Calculated properties

| Compound | Space group | System | Functional | Remark | Result | expt. |
|---|---|---|---|---|---|---|
| In | Cmcm | - | DFT (PBEsol) | - | DOS near EF (about ±0.2 eV) 0.464 states/eV per atom; orientationally averaged unscreened plasma frequency 10.10 eV; ρ × λ (directional average) 7.353 10⁻¹⁶ Ω m²; relative total energy (I4/mmm phase taken as zero) 7.13 meV/atom | In (I4/mmm): plasma energy = 10.9 eV (unrestricted Drude plus two-Lorentz fit) |
| Pd₄AgAl₅ | P4/mmm, #123 | - | DFT (PBEsol) | - | DOS near EF (about ±0.2 eV) 0.291 states/eV per atom | - |
| LiSr2AgO4 | P4/mmm | - | DFT (PBEsol) | doubtful | ε∞ (isotropic average) 4.826; orientationally averaged refractive index in the long-wavelength limit 2.197 | - |
| Nb3Cu2AuZn6 | Cmmm | - | r2SCAN meta-GGA | - | ΔEf -0.14 eV atom⁻¹ | - |
| SnSi₆C | P3m1, #156 | - | HSE06 hybrid DFT | - | DOS near EF (about ±0.2 eV) 0.127 states/eV per atom | - |
| Rb₂CaMgAs₂ | P-4m2, #115 | - | SOGGA | doubtful | static εr 11.9 | - |
| Ti₅AlMo₃Ni₃ | Cmm2, #35 | - | MACE-MPA-0 (machine-learned potential) | doubtful: the cell and its end members may not have kept one structure | energy of mixing ΔE_mix (reference states: Ti₂MoNi and Al₂MoNi, both in space group P4/mmm) -4.997 meV/atom | - |
| Ga₄P₂AsSb | P-42m, #111 | fixed In₄P₂AsSb cell | M08-HX | - | computed lowest direct bandgap 2.215 eV | - |
| vacancy-ordered double perovskite Rb₂TiCl₆ | - | - | r2SCAN meta-GGA | - | computed VBM–CBM gap 2.48 eV | - |
| In4N3As | Pmm2 | - | HSE06 hybrid DFT | doubtful: it includes the strain energy of another functional's geometry | ΔEf 0.12 eV atom⁻¹ | - |
| Zr₂Ir | I4/mcm, #140 | - | GAM | - | cell volume per atom 20.4 A^3/atom | - |
| RhCo₅ | P4/mmm, #123 | - | DFT (PBEsol) | - | lowest zone-centre optic mode frequency (negative when imaginary) 108.4 cm-1 | - |
| LuO₂ | C2/m, #12 | - | LMBJ | - | computed VBM–CBM gap 5.86 eV | - |
| MgMoCu₂ | P4/mmm, #123 | - | DFT-LDA | - | DOS near EF (about ±0.2 eV) 0.459 states/eV per atom; mean Fermi velocity ⟨vF⟩ 5.533 10⁵ m/s | - |
| HfTiSi2O8 | C222 | -2.25% uniaxial strain along [010], other dimensions held | r2SCAN+D3(BJ)-ATM | - | E_strained − E_unstrained 5.613 meV/atom; uniaxial stress (tension positive) -7.635 GPa | - |
| Cs₂KRbAu₄Se₄ | Imm2, #44 | - | HSE06 hybrid DFT | - | mean bond length at the K site for 13-fold coordination 3.917 angstrom | - |
| Zr₄CN | Cmmm, #65 | - | AM05 | - | cell volume per atom 16.2 A^3/atom | - |
| Ba₂ZrTiO₆ | Fm-3m, #225 | -0.75% uniaxial deformation along [111] | optB88-vdW | - | E_strained − E_unstrained 0.657 meV/atom; uniaxial stress (tension positive) -1.990 GPa | - |
| CaYC4 | Cmmm | +3% uniaxial strain along [001] | HISS | - | DOS near EF (about ±0.2 eV) 0.128 states/eV per atom; E_strained − E_unstrained 5.563 meV/atom; uniaxial stress (tension positive) 4.006 GPa | - |
| WV3Si3Ge | Pm | - | DFT (PBEsol) | - | ΔEf -0.27 eV atom⁻¹ | - |
| Lu₂PbI₂ | R-3m, #166 | under biaxial strain of -1.5% in the (0001) plane | rVV10 | without LO-TO splitting | highest optical phonon frequency at Γ 137 cm-1 | - |
| CsLiI₂ | P4/nmm, #129 | - | PET-MAD-S 1.6 (machine-learned potential) | - | cell volume per atom 41.5 A^3/atom | - |
| Mg₂ZrN₂ | P-3m1, #164 | - | HSE06 hybrid DFT | without LO-TO splitting | highest optical phonon frequency at Γ 528 cm-1 | - |
| Al₃GaC₂O₂ | Fmm2, #42 | +1.6% uniaxial deformation along [010] | DFT (PBEsol) | without LO-TO splitting | highest optical phonon frequency at Γ 802 cm-1 | - |